Computed values

lautite (CuAsS) [#62], biaxially strained by +2% in the (001) plane by DFT-PBE -> average volume per atom 20.4 Å3/atom [experiment: unstrained CuAsS (Pnma): volume 19.37 Å³/atom (diffraction)]